DFT results

## triclinic V4O5F7 [No. 1]
r²SCAN+rVV10 results
remark: the magnetic order is undecided
maximum on-site magnetic moment: 0.73 μB
Js: 0.19 T
energy change from FM to the most stable non-FM ordering: 0.0 meV per magnetic atom

## hexagonal GaEuGe [No. 194]
DFT-r2SCAN results
maximum on-site magnetic moment: 6.80 μB
Js: 0.00 T
magnitude of the spin polarization at the Fermi level: 0.00 %
energy change from FM to the most stable non-FM ordering: -9 meV per magnetic atom

## α-copper(II) arsenate [No. 14]
DFT-r2SCAN results
maximum on-site magnetic moment: 0.68 μB
Js: 0.00 T
energy change from FM to the most stable non-FM ordering: -16 meV per magnetic atom

## hexagonal GaRuU [No. 189]
DFT-r2SCAN results
maximum on-site magnetic moment: 1.87 μB
Js: 0.43 T
magnitude of the spin polarization at the Fermi level: 5 %
energy change from FM to the most stable non-FM ordering: 18 meV per magnetic atom

## triclinic TcHg7Tl16Te16 [No. 1]
DFT-r2SCAN results
maximum on-site magnetic moment: 3.02 μB
Js: 0.00 T
energy change from FM to the most stable non-FM ordering: -5 meV per magnetic atom

## rutile iron dioxide
DFT-r2SCAN results
maximum on-site magnetic moment: 2.93 μB
Js: 0.00 T
energy change from FM to the most stable non-FM ordering: -198 meV per magnetic atom

## triclinic TaCd8Hg7Te8Se8 [No. 1]
r²SCAN+rVV10 results
remark: the magnetic order is undecided
maximum on-site magnetic moment: 0.97 μB
Js: 0.00 T
magnitude of the spin polarization at the Fermi level: 0.00 %
energy change from FM to the most stable non-FM ordering: -3 meV per magnetic atom

## ZnRuO4 [P21/c]
DFT-r2SCAN results
maximum on-site magnetic moment: 0.78 μB
Js: 0.00 T
magnitude of the spin polarization at the Fermi level: 0.00 %
energy change from FM to the most stable non-FM ordering: -55 meV per magnetic atom

## triclinic MnK4O4 [No. 2]
r²SCAN+U results
remark: the magnetic order is undecided
maximum on-site magnetic moment: 2.40 μB
Js: 0.21 T
energy change from FM to the most stable non-FM ordering: 0.0 meV per magnetic atom

## orthorhombic GaFeMn4 [No. 71]
r²SCAN+rVV10 results
maximum on-site magnetic moment: 3.62 μB
Js: 0.69 T
magnitude of the spin polarization at the Fermi level: 48 %
energy change from FM to the most stable non-FM ordering: -135 meV per magnetic atom

## trigonal WRb2F6 [No. 164]
r²SCAN+U results
remark: the magnetic order is undecided
maximum on-site magnetic moment: 0.95 μB
Js: 0.15 T
energy change from FM to the most stable non-FM ordering: 0.0 meV per magnetic atom

## hexagonal Al3FeY3Si2 [No. 189]
DFT-r2SCAN results
maximum on-site magnetic moment: 2.17 μB
Js: 0.00 T
magnitude of the spin polarization at the Fermi level: 0.00 %
energy change from FM to the most stable non-FM ordering: -225 meV per magnetic atom

## orthorhombic Mn3Rb2S4 [No. 72]
r²SCAN+rVV10 results
maximum on-site magnetic moment: 4.07 μB
Js: 0.00 T
energy change from FM to the most stable non-FM ordering: -319 meV per magnetic atom

## orthorhombic Ga3Sc4Si [No. 25]
DFT-r2SCAN results
remark: the magnetic order is undecided
maximum on-site magnetic moment: 0.07 μB
Js: 0.04 T
magnitude of the spin polarization at the Fermi level: 0.00 %
energy change from FM to the most stable non-FM ordering: 1 meV per magnetic atom

## CrPd23Sb12Te12 [R3]
DFT-r2SCAN results
maximum on-site magnetic moment: 3.47 μB
Js: 0.04 T
magnitude of the spin polarization at the Fermi level: 5 %
energy change from FM to the most stable non-FM ordering: 11 meV per magnetic atom

## hexagonal MnNbGe [No. 189]
DFT-r2SCAN results
maximum on-site magnetic moment: 3.29 μB
Js: 0.00 T
magnitude of the spin polarization at the Fermi level: 0.00 %
energy change from FM to the most stable non-FM ordering: -37 meV per magnetic atom

## C14 Laves phase Fe2Ta
DFT-r2SCAN results
maximum on-site magnetic moment: 2.55 μB
Js: 1.24 T
magnitude of the spin polarization at the Fermi level: 36 %
energy change from FM to the most stable non-FM ordering: 43 meV per magnetic atom

## triclinic Fe5Mn2 [No. 2]
DFT-r2SCAN results
maximum on-site magnetic moment: 3.58 μB
Js: 1.73 T
magnitude of the spin polarization at the Fermi level: 28 %
energy change from FM to the most stable non-FM ordering: -11 meV per magnetic atom

## B1 chromium nitride
DFT-r2SCAN results
maximum on-site magnetic moment: 2.33 μB
Js: 0.00 T
energy change from FM to the most stable non-FM ordering: -249 meV per magnetic atom
experimental value: ordered moment = 2.4 μB (for Cr, in the orthorhombic phase below the Néel point, by neutron diffraction)

## Cs24Cr7O24(AsO4) [P1]
DFT-r2SCAN results
remark: the magnetic order is undecided
maximum on-site magnetic moment: 2.05 μB
Js: 0.02 T
energy change from FM to the most stable non-FM ordering: -39 meV per magnetic atom

## hexagonal FeZr6Te2 [No. 189]
DFT-r2SCAN results
remark: the magnetic order is undecided
maximum on-site magnetic moment: 1.81 μB
Js: 0.08 T
magnitude of the spin polarization at the Fermi level: 4 %

## Na2MnSiO4 [Pc]
r²SCAN+U results
maximum on-site magnetic moment: 4.04 μB
Js: 0.00 T
energy change from FM to the most stable non-FM ordering: -1 meV per magnetic atom

## Ca2NiWO6 [P21/c]
DFT-r2SCAN results
maximum on-site magnetic moment: 1.64 μB
Js: 0.00 T
energy change from FM to the most stable non-FM ordering: -20 meV per magnetic atom
experimental value: ordered moment = 1.94 μB (for Ni, at 10 K, by neutron diffraction, on a powder)

## monoclinic FeSc3Si3 [No. 12]
DFT-r2SCAN results
maximum on-site magnetic moment: 1.72 μB
Js: 0.00 T
magnitude of the spin polarization at the Fermi level: 0.00 %
energy change from FM to the most stable non-FM ordering: -78 meV per magnetic atom